Computed values

CsHSe, thin film exposing the (100) face, approximately 10 Å thick, indexed in the unit cell of the ordered structure / HISS+SOC / theoretical E_g 3.82 eV
zinc diphosphide (ZnP₂) (space group Pna2₁, #33), (0 1 0) surface plane, 10.2 Å slab / r²SCAN+D3(BJ) / theoretical E_g 0.00 eV; vs experiment: bulk ZnP2 (P41212): band gap = 2.18 eV (single crystal, 293 K)
Pd₅Al₂(0 0 1) (space group C2/c, #15), 10.7 Å slab / BEEF-vdW / theoretical E_g 0.00 eV
Mn₂Al₅Cd₇ (space group C2, #5) / PBEsol+DMFT / theoretical E_g 0.00 eV
Al₂BP₂As (space group P3m1, #156) / TPSS / theoretical E_g 1.12 eV
YGeS(1 0 0) (space group I4/mmm, #139), 7.5 Å slab / rev-vdW-DF2 / theoretical E_g 0.00 eV
Rb₂AgNbS₄(0 1 0) (space group Fddd, #70), 16.9 Å slab / rev-vdW-DF2 / theoretical E_g 1.56 eV
BeZn2SSe2 (space group Imm2) / sX-LDA / theoretical E_g 2.88 eV
Mn₂PtNi₃ (space group P2/m, #10) / optPBE-vdW / theoretical E_g 0.00 eV
GaAs (space group P42/mnm), (100) surface, 13.8 Å film / DFT-HSE06 / theoretical E_g 1.63 eV; vs experiment: bulk GaAs (cubic, F-43m): band gap = 1.35 eV
PbGeTeO₆(11-20) (space group P312, #149), 7.7 Å slab / DFT (LDA) / theoretical E_g 2.39 eV
InGaO2 (space group R-3m) / DFT-PBEsol / theoretical E_g 0.00 eV